First-principles data

crystal, space group, system, theory, remark, result, experimental value
WZrSeTe3, "P3m1, no. 156", uniaxial strain ε = -2.25% along [1-100], WC, -, DOS within ~0.2 eV of EF 0.374 states/eV per atom, -
Ge5Si, Imm2, "+1.5% biaxial strain in the (001) plane, other dimensions held", r²SCAN, without LO-TO splitting, top zone-centre optical mode 381 cm-1, -
chalcopyrite MgSiN2, I-42d, -, GGA-PBEsol, -, calculated direct band gap 3.560 eV, "MgSiN2 (Pna21): smallest direct gap 6.35 eV (film, optical transmittance)"
graphite (C), "P63/mmc, no. 194", -, GFN1-xTB (tight binding), -, atomic volume 9 Å3/atom, volume 8.82 Å³/atom (diffraction)